GGA-PBEsol predicts that the Cu₂AlBS₄(100) surface [I4̄] (12.7 Å slab) (remark: doubtful: the cells may differ in a second way, such as a distortion that only some of them made, so their differences needn't come from the stated change) has a surface energy of 1.1 J/m2. rMS-RPBEl predicts that the VCrFeSi(110) surface [F4̄3m] (8.0 Å slab) (remark: doubtful: it includes the strain energy of another functional's geometry) has a surface energy of 2.5 J/m2. DFT-LDA gives a Cr atom occupying a Ti lattice site (Cr_Ti) in rock-salt titanium monocarbide [Fm3̄m] (3.7% Cr doping) a density of states within about 0.4 eV of the Fermi level of 0.225 states/eV per atom. PBEsol+DMFT predicts that a neutral Si-site vacancy (V_Si) (site 1 of 3) in Pt₉NiSi₅ [I4̄m2] (periodic cell with 30 atoms) has a largest lasting moment of a d shell in the paramagnet of 0.051 μB and a largest instantaneous moment of a d shell of 0.986 μB. GGA-PBEsol predicts that Mg4ZnSn3 [P4/mmm] has a density of states within about 0.2 eV of the Fermi level of 0.409 states/eV per atom. DFT-LDA predicts that the Al₄AsSb₃(112̄0) surface [P3m1] (4.3 Å slab) has a calculated smallest direct gap of 1.724 eV. DFT-LDA gives Zr₄SiGeAs₂Te₄ [I4̄2m] (remark: doubtful: it includes the strain energy of another functional's geometry) an energy of mixing from Zr2GeAsTe2 and Zr2SiAsTe2 in the P-4m2 structure of 3.133 meV/atom. GGA-PBEsol predicts that neutral Zn on the Si site (Zn_Si) (next to 1 Si and 2 Zn) in Y₃Zn₂Si₄ [C2/m] (periodic cell with 27 atoms) has a density of states within about 0.4 eV of the Fermi level of 0.357 states/eV per atom. DFT-LDA gives the (001) surface of ReAl12 [Im-3] (3.7 Å film) a work function of 4.1 eV. PBEsol+DMFT predicts that Fe₆Ga [R3̄m] has a largest lasting moment of a d shell in the paramagnet of 2.205 μB and a largest instantaneous moment of a d shell of 2.554 μB. HISS gives the Y₂GaTe(001) surface [Cmcm] (10.3 Å slab) a density of states within about 0.2 eV of the Fermi level of 0.543 states/eV per atom. r2SCAN+rVV10 gives neutral Se on the Sb site (Se_Sb) (site 1 of 2) in K₂Sb₂SeTe₃ [P1] (32 atoms per supercell, pure elements as reference) a formation energy of 1.3 eV. HSEsol gives the (11-20) surface of Ti4CP2N [P-3m1] (6.3 Å film) a work function of 4.2 eV. HSE06 hybrid DFT predicts that the SrVO₃(010) surface [P2₁/m] (4.0 Å slab) has a largest spin moment on one atom of 0.773 μB. r2SCAN meta-GGA predicts that the MoCo₂Al(110) surface [P4/mmm] (5.7 Å slab) has a mean distance to the nearest neighbour of 2.446 Å, a distance between the film's outermost nuclei of 4.176 Å and a shortest distance between two atoms of 2.381 Å. HSE06 hybrid DFT gives a Cd atom occupying a Zr lattice site (Cd_Zr) in monoclinic zirconium dioxide (on 1 of 8 sublattice sites) a calculated widest gap near the Fermi level of 3.813 eV, a calculated gap between filled and empty levels of 0.788 eV, a net spin moment of the cell of 2 μB and a largest spin moment on one atom of 0.617 μB. In experiments on undoped ZrO2 (P21/c), the band gap is 5.5 eV. r2SCAN+rVV10 predicts that a freestanding sheet of CaTlI₃ [P2₁/m] (4 monolayers) has a hole mass (harmonic mean over directions) of 1.481 m_e. GGA-PBEsol gives Ba2ZnNSb [P21/m] an electron effective mass of 0.65 m_e. HISS predicts that the Ba₂MnB₂O₆(100) surface [C2/m] (12.5 Å slab) (remark: not the ground state) has a magnetic moment of 0.5 μB/atom. r2SCAN+SOC gives a slab model of the (0001) surface of MnIr₂Al₄ (~13 Å thick, indexed on the ordered crystal's axes) a magnetic moment of 0.5 μB/atom. WC gives a vanadium atom occupying a Mo lattice site (site 2 of 2) in β-magnesium molybdate (on 1 of 4 sublattice sites) (remark: doubtful: it includes the strain energy of another functional's geometry) a substitution energy of 0.7 eV. HSE06 hybrid DFT gives a Sb atom occupying a N lattice site (Sb_N) (next to 2 Ge and 1 Hf) in HfGeN₂O [Cm] (on 1 of 14 sublattice sites) a substitution energy of 1.5 eV. r2SCAN+SOC predicts that an In atom occupying a Ge lattice site (In_Ge) (site 1 of 3) in RhGe₄ [P3₁21] (on 1 of 24 sublattice sites) has a density of states within about 0.4 eV of the Fermi level of 0.246 states/eV per atom. r2SCAN meta-GGA predicts that a Sb atom occupying a Se lattice site (Sb_Se) (site 1 of 2) in Cd₄SSe₃ [Pmn2₁] (on 1 of 12 sublattice sites) has a net spin moment of the cell of 1 μB and a largest spin moment on one atom of 0.314 μB. vdW-DF-C09 gives Sr₂Pt₃Sn [R3̄m] a density of states within about 0.4 eV of the Fermi level of 0.451 states/eV per atom. GGA-PBEsol predicts that the Ni₃Cu₇(100) surface [C2/m] (12.4 Å slab) has a work function of 4.5 eV. RS-DDH predicts that In₃P₂As [C2] has a calculated widest gap near the Fermi level of 0.873 eV and a calculated gap between filled and empty levels of 0.873 eV. r2SCAN+D3(BJ) gives the BeZnS₂(010) surface [Pmc2₁] (6.3 Å slab) a calculated band gap of 3.7 eV. GGA-PBEsol predicts that a neutral Ag-site vacancy (V_Ag) (site 3 of 7) in Ag₁₄GaGe [Amm2] (32 atoms per supercell, pure elements as reference) has a formation energy of 0.9 eV. r2SCAN+SOC predicts that a Pt atom occupying a Pd lattice site (Pt_Pd) (site 2 of 3) in Pd₃Cu₃In₂ [Pmmm] (on 1 of 12 sublattice sites) has a density of states within about 0.4 eV of the Fermi level of 0.306 states/eV per atom. r2SCAN meta-GGA gives BeCd₃Te₄ [P4̄3m] a lattice constant a of 6.329 Å. GGA-PBEsol gives a neutral F-site vacancy (V_F) (site 3 of 3) in a sheet of MgSb₂F₈ (periodic cell with 33 atoms) a net spin moment of the cell of 1 μB and a largest spin moment on one atom of 0.118 μB.